Simulation summary

1. YScRhNi (space group F-43m, No. 216): SevenNet-l3i5 (machine-learned potential) shear modulus (Hill average) 22.08 GPa, Young's modulus (Hill average) 62.14 GPa, elastic constant C11 154.5 GPa, elastic constant C12 89.83 GPa, elastic constant C44 17.03 GPa, Poisson's ratio (Hill average) 0.407
2. RuRhAu2 (space group I-4m2): PBEsol density of states within about 0.2 eV of the Fermi level 1.458 states/eV per atom, mean Fermi velocity 2.234 10⁵ m/s, shear modulus (Hill average) 70.32 GPa, Young's modulus (Hill average) 192.1 GPa, elastic constant C11 301.7 GPa, elastic constant C12 217.3 GPa
3. Al3PSb2 (space group Pmm2), on the lattice of Ga3PSb2: r2SCAN mean distance to the nearest neighbour 2.496 Å, mean distance from the Al site to its 4 nearest neighbours 2.561 Å
4. zinc-blende ZnSe: PBEsol volume 22 Å³ per atom; vs expt.: volume 22.76 Å³/atom (diffraction)
5. Sc2SiGeSe6 (space group R3, No. 146): HSE06+D3(BJ) calculated smallest direct gap 2.006 eV
6. Ba2MgTe2F2 (space group P-4m2, No. 115): PBEsol+D3 (remark: without LO-TO splitting) highest zone-center phonon 320 cm⁻¹
7. Rb2ScGaBr6 (space group R-3, No. 148): PBEsol static dielectric constant 17
8. BaCd2 (space group Fd-3m): PBEsol (remark: without LO-TO splitting) highest zone-center phonon 115 cm⁻¹
9. BAl3P3As (space group Pmm2, No. 25): HSEsol calculated band gap 1.5 eV
10. Ti2TaMoSi4 (space group Pmm2, No. 25): PBEsol (remark: without LO-TO splitting) highest zone-center phonon 422 cm⁻¹
11. ilmenite CoVO3 (space group R-3, No. 148): r2SCAN+rVV10 volume 10 Å³ per atom
12. BeCuP (space group F-43m): HSE06 calculated smallest direct gap 2.333 eV
13. BaCa2S3 (space group P-3m1, No. 164): HLE17 electron effective mass 0.54 electron masses
14. fluorite-type CoSi2 (space group Fm-3m, No. 225), ε_biax = -1% in the (001) plane: r2SCAN resistivity from phonons at 300 K (in the basal plane) 8.995 μΩ cm, resistivity from phonons at 300 K (along c) 8.540 μΩ cm, electron-phonon coupling constant λ 0.387, electrons' mean free path at 300 K 11.19 nm; vs expt.: unstrained CoSi2 (Fm-3m): resistivity 15 μΩ cm (single crystal, 298 K, high residual resistivity from defects)
15. Na2CaHfTe4 (space group P2/m, No. 10), pressurized to 8 GPa: PBEsol (remark: without LO-TO splitting) highest zone-center phonon 256 cm⁻¹
16. YHfIr2Al (space group I-4m2, No. 119): MACE-MPA-0 (machine-learned potential) elastic constant C44 23.86 GPa, Poisson's ratio (Hill average) 0.398, longitudinal speed of sound in a polycrystal 3.881 km/s, transverse speed of sound in a polycrystal 1.595 km/s, elastic Debye temperature 198.6 K
17. Mg3HgS3Te (space group Pmm2, No. 25): PBEsol bulk modulus 51 GPa
18. Ga3N2As (space group P3m1, No. 156), ε_biax = +2% in the (10-10) plane: PET-MAD-S 1.6 (machine-learned potential) (remark: without LO-TO splitting) highest zone-center phonon 651 cm⁻¹
19. Hg2Mg2Se3Te (space group P-4m2), +0.8% biaxial strain in the (100) plane: HSE06 volume 29 Å³ per atom
20. NaMgBi (space group R-3m): r2SCAN electron effective mass 0.06 electron masses
21. Ti6AuAs2 (space group P-62m, No. 189): LDA formation energy -0.7 eV per atom
22. Ca2In (space group I4/mmm, No. 139): r2SCAN density 3.246 g/cm³, mean distance to the nearest neighbour 3.310 Å, lattice constant a 3.818 Å, mean distance from the Ca site to its 12 nearest neighbours 3.707 Å
23. NaYSeTe (space group R3m, No. 160): r2SCAN volume 29 Å³ per atom
24. Ga5AlAs2Sb4 (space group P3m1): PET-OMAD-S (machine-learned potential) lowest optical phonon at the zone centre (negative if imaginary) 29.70 cm⁻¹
25. Be2PN3 (space group Cmc21, No. 36), +1.5% uniaxial deformation along [001], cell otherwise fixed: LDA calculated band gap 5.0 eV
26. MgAu2ZnAl (space group P3m1, No. 156): SevenNet-0 (machine-learned potential) elastic constant C44 4.87 GPa, Poisson's ratio (Hill average) 0.429, longitudinal speed of sound in a polycrystal 3.346 km/s, transverse speed of sound in a polycrystal 1.176 km/s, elastic Debye temperature 149.7 K
27. ordered Ge0.75Sn0.25 (space group P3m1, No. 156): HSE06 density of states within about 0.2 eV of the Fermi level 0.020 states/eV per atom
28. Ba3Mg2Cu2P4 (space group P-3m1, No. 164): LDA volume 23 Å³ per atom
29. Ba2Rh (space group Fm-3m, No. 225): optPBE-vdW (remark: without LO-TO splitting) highest zone-center phonon 88 cm⁻¹
30. RbHI2 (space group I4/mcm, No. 140), using the CsHI2 cell parameters: HSE06 (remark: without LO-TO splitting) highest zone-center phonon 664 cm⁻¹
31. D022 VAl3, +6.75% [100]/[001] shear strain: vdW-DF-cx calculated band gap 0.0 eV
32. Ag2HgGeS2Te2 (space group C2, No. 5), under uniaxial strain of -3% in the [010] direction: mTASK calculated smallest direct gap 0.700 eV